DFT results

Q: What does PBEsol give for a nanosheet of PtHfS2Se2?
A: The IP is 5.4 eV.

Q: What does PBE+D3(BJ) give for ZrNCl (R-3m) (at 3 GPa) (remark: without LO-TO splitting)?
A: The highest Γ-point phonon frequency is 612 cm-1.
Measurements on ZrNCl (R-3m) at ambient pressure find a highest zone-centre phonon of 605 cm⁻¹ (Raman scattering).